Computed values

compound & space group & system & expt. & functional & remark & result \\
\hline
YScAlN3 (1 0 0) & No. 12 & 9.6 Å film & - & DFT (LDA) & - & CBM depth below vacuum 2.7 eV \\
Ge4SnSiN8 & No. 160 & - & - & rVV10 & - & mean atomic volume 11 Å³/atom \\
CoAg3 & No. 221 & - & - & DFT (PBEsol) & not the ground state & density of states N(E) averaged over approximately E_F ± 0.4 eV 1.183 states/eV per atom; spin polarisation in the vicinity of the Fermi level -75.75 %; largest single-site spin moment (m_max) 1.577 Bohr magnetons; alloy formation energy referenced to the Fm-3m phases of silver and cobalt 379.5 meV per atom \\
ordered Cd0.5Zn0.5O & - & (11-20)-oriented film, about 8 Å thick (on the ordered crystal's own axes), with Sn for the outermost Cd & - & DFT (PBE) & - & CBM depth below vacuum 4.0 eV \\
In3AsSb2 & No. 156 & neutral Sb-on-As antisite defect (Sb_As), 24-atom cell & - & DFT (PBEsol) & - & average nearest-neighbor outward relaxation at the defect site 0.120 Å; maximum host-atom displacement 0.166 Å \\
Al2NP & No. 156 & Ge dopant on a P site (Ge_P), 1 in 9 & - & DFT (r2SCAN) & - & cell length a 3.448 Å; c lattice constant 5.821 Å; average distance from the impurity site to the 4 nearest atoms 2.339 Å; per-atom volume change ΔV/V_0 0.298 % \\
ordered Al0.75In0.25P & No. 215 & - & - & WC & - & transverse elastic wave velocity in the polycrystal 3.691 km s⁻¹; elastic Debye temperature θ_D 437.6 K \\
LiZnPS4 & No. 82 & neutral native Li interstitial (Li_i), 35-atom cell, from the pure elements & - & DFT (PBEsol) & - & formation enthalpy -0.3 eV \\
Hf5ZrSi2O16 & No. 119 & - & - & DFT (r2SCAN) & doubtful & hole conductivity effective mass (directional harmonic mean) 2.916 mₑ \\
CoPdSi2 (1 0 0) & No. 4 & 4.6 Å film & - & DFT (PBE) & - & density of states N(E) averaged over approximately E_F ± 0.2 eV 0.534 states/eV per atom \\
MgO & No. 225 & neutral O vacancy (V_O), 54-atom cell & undoped MgO (Fm-3m): band gap = 7.8 eV (direct) & PBE0@PBE & - & theoretical largest eigenvalue gap in the neighborhood of the Fermi level 4.570 eV; theoretical E_LUMO − E_HOMO 4.570 eV \\
Al2S3 & No. 167 & neutral native Al interstitial (Al_i), 30-atom cell & - & optB86b-vdW & doubtful & net spin magnetic moment per cell 0.000 Bohr magnetons; largest single-site spin moment (m_max) 0.000 Bohr magnetons \\
Pt3Hg & Pm-3m & (111) surface, 6.9 Å film & - & DFT (r2SCAN) & - & average nearest-neighbor distance ⟨d_NN⟩ 2.792 Å; film thickness (nucleus to nucleus) 5.378 Å; shortest interatomic contact 2.770 Å \\
LiGaS2 (1 0 0) & No. 33 & 16.4 Å film & - & DFT (r2SCAN) & - & ionization potential (IP) 6.3 eV \\
ordered GeS0.5Se0.5 (0 1 0) & No. 8 & 3.8 Å film & bulk GeS0.5Se0.5 (alloy, Pnma): band gap = 1.28 eV (optical absorption) & HSEsol & - & theoretical energy gap 1.6 eV \\
Bi2O2Te (1 0 1) & No. 139 & 7.7 Å film & - & DFT (PBEsol) & - & CBM depth below vacuum 3.3 eV \\